First-principles data

Pb2ZrGeN4 [Cm, #8] was studied in MACE-MPA-0 (machine-learned potential), where its enthalpy of formation equals -0.2 eV per atom.

Bi2S3 [R-3m] was studied in DFT (r2SCAN), where its average volume per atom equals 25 Å3/atom. As measured, Bi2S3 (Pnma) has a volume of 24.91 Å³/atom (diffraction).

Within DFT (r2SCAN), Sc3GaAl2N6 [Cm, #8] (remark: doubtful: it includes the strain energy of another functional's geometry) is found to have an enthalpy of formation of -1.6 eV per atom.

Within LAK, Heusler MnRu2Si (remark: not the ground state) is found to have a DOS near E_F (about ±0.2 eV) of 0.521 states/eV per atom, an average Fermi velocity of 3.727 10⁵ m/s, a DOS spin polarization near E_F of 89.32 % and a maximum site-projected spin moment of 3.311 Bohr magnetons.